When Co2Pt9 [P-3m1, trigonal] is calculated with r2SCAN, the calculated electronic band gap is 0.00 eV. We ran r2SCAN on alpha-Fe2O3 [R-3c, rhombohedral] and found that its cell volume per atom is 10.0 A^3/atom. In experiments on it, the volume is 10.04 Å³/atom (diffraction). When a (151)-oriented surface of PdPtInPb [Cmcm, orthorhombic] is calculated with PBEsol, the E_surf is 0.85 J/m^2. We ran r2SCAN on a (0001)-oriented surface of KSc6Hf2N9 [P-3m1, trigonal] and found that its electron work function is 1.78 eV. When a (100)-oriented surface of Y2VO4(PO4) [I-4m2, tetragonal] is calculated with r2SCAN, the ionisation energy is 7.45 eV. When a (101)-oriented surface of W2Mo2C3 [Pmn2_1, orthorhombic] is calculated with r2SCAN, the E_surf is 3.02 J/m^2. We ran r2SCAN on Re2CoOs [Cmcm, orthorhombic] and found that its net magnetic moment μ is 0.00 μB/atom. When RbScI3 [P6_3/mmc, hexagonal] is calculated with r²SCAN+rVV10, the net magnetic moment μ is 0.00 μB/atom. When a (012)-oriented surface of La7Sc8ThO24 [P-1, triclinic] is calculated with r2SCAN, the E_surf is 1.19 J/m^2. We ran r2SCAN on CuGa4As3S2 [I-4m2, tetragonal] and found that its density ρ is 4.97 g/cc, its signed distance to the hull of all other phases (positive above) is 29 meV/atom and its cohesive energy is 3.49 eV per atom. We ran r²SCAN, under hydrostatic pressure on CuBe3AlO5 [R3m, rhombohedral] and found that its hydrostatic bulk modulus is 208 GPa. We ran r2SCAN on SrRuO3 [C2/m, monoclinic] and found that its E_form is -2.01 eV per atom. When a (20-25)-oriented surface of Pb4TiIr3O14 [R-3m, rhombohedral] is calculated with r2SCAN, the E_surf is 1.11 J/m^2. We ran r2SCAN on the (20-23) surface of LaRuInH2 [P63/mmc] (remark: perhaps lowered by a distortion) and found that its E_surf is 1.04 J/m^2. We ran PBEsol on Ni3AuN [Pm-3m, cubic] (remark: the magnetic order is undecided) and found that its largest atomic magnetic moment is 0.17 μ_B, its magnetization is 0.12 T, its unsigned degree of spin polarisation at E_F is 20 % and its energy advantage of parallel spin alignment over the best alternative arrangement is 2 meV per magnetic atom. When Pb7LaGdTh7Cl48 [P3, trigonal] is calculated with r²SCAN+rVV10, the cell volume per atom is 31.0 A^3/atom. When MgSi2O5 [Pbcn, orthorhombic] is calculated with HSE06, the calculated electronic band gap is 6.89 eV. We ran r2SCAN on Li2AgMn2SiTe6 [C2, monoclinic] and found that its B_0 is 32 GPa. We ran r2SCAN on a (110)-oriented surface of Tl2MgO4 [P4_122, tetragonal] and found that its ionisation energy is 6.11 eV. When a (01-12)-oriented surface of Sc3Fe5Co [P-3m1, trigonal] is calculated with r2SCAN, the E_surf is 2.19 J/m^2. We ran r²SCAN+rVV10 on a (100)-oriented surface of KLiAgSbS4 [P-42_1m, tetragonal] and found that its E_surf is 0.37 J/m^2. When BiRhO3 [Cmcm] is calculated with HSE06, the calculated electronic band gap is 1.98 eV. As measured, BiRhO3 (Pnma) has a band gap of 1.3 eV (powder, diffuse reflectance). We ran r2SCAN on LuGaO3 [R-3] and found that its net magnetic moment μ is 0.00 μB/atom. When a (211)-oriented surface of KBaScMoO6 [P4/nmm, tetragonal] is calculated with r2SCAN, the E_surf is 1.02 J/m^2.